First-principles data

Formula; Space group; experiment; Functional; Volume [Å³ per atom]
Cd₂Nb₂O₇; I-42d; Cd2Nb2O7 (Fd-3m): volume = 12.67 Å³/atom (diffraction); HSEsol; 12
MgMoN2; P63/mmc; volume = 9.68 Å³/atom (298 K, diffraction); r²SCAN; 10
AgTaO₃; Pnma; AgTaO3 (R3c): volume = 12.10 Å³/atom (diffraction); r²SCAN; 12
Sc₄Hf₂C₅; P2/m; -; r²SCAN; 14